First-principles data

formula & space group & system & method & result & measured \\
\hline
WRu3 & P63/mmc & - & DFT-PBE & computed energy gap 0.0 eV & - \\
PtNi3Pd2Si2 & Pm & - & DFT-PBE & E$_f$ -0.5 eV atom⁻¹ & - \\
hexagonal AlNbWN$_3$ & No. 174 & - & r2SCAN+rVV10 & computed energy gap 0.0 eV & - \\
NiCo2Al2 & P3m1 & - & MACE-MPA-0 (machine-learned potential) & Hill shear modulus 47.09 GPa; E$_{Hill}$ 126.4 GPa; elastic constant C$_{11}$ 214.1 GPa; elastic constant C$_{12}$ 123.0 GPa; elastic constant C$_{13}$ 76.72 GPa; elastic constant C$_{33}$ 226.6 GPa & - \\
beta-SiC & - & ε$_{biax}$ = -3% in the (001) plane, all other strains zero & EDIP (force field) & strain energy 32.26 meV atom⁻¹; mean in-plane stress σ$_∥$ (positive = tensile) -17.39 GPa & - \\
elpasolite LaLiCs$_2$Cl$_6$ & - & - & BLYP & E$_f$ -2.4 eV atom⁻¹ & - \\
hexagonal Sc$_2$MgSiO$_6$ & No. 187 & - & DFT-PBE & ρ 3.595 g cm⁻³; mean nearest-neighbor separation 1.890 Å; unit-cell parameter a 3.358 Å; unit-cell edge length c 11.27 Å; average distance from the Sc site to its 3 nearest neighbors 2.032 Å & - \\
orthorhombic VIn$_2$PO$_8$ & No. 38 & (001) biaxial strain, ε = +3.6% & DFT-PBEsol & mean atomic volume 13 Å³ per atom & - \\
hexagonal Ga$_3$Ni$_2$Y & No. 191 & - & DFT-PBE & magnetic moment 0.0 μ_B/atom & - \\
orthorhombic Ta$_2$O$_5$ & No. 65 & (100) biaxial strain, ε = -1% & HSE06@PBE & computed E$_g$^dir 4.589 eV & unstrained Ta2O5 (Amm2): band gap 4.0 eV (powder, diffuse reflectance) \\
trigonal Ge$_5$Si$_3$ & No. 156 & uniaxially strained by +3.6% along [1-100] & GFN1-xTB (tight binding) & mean atomic volume 24 Å³ per atom & - \\
LuCu6Al6 & Immm & - & PET-OMAD-S (machine-learned potential) & mean atomic volume 14 Å³ per atom & - \\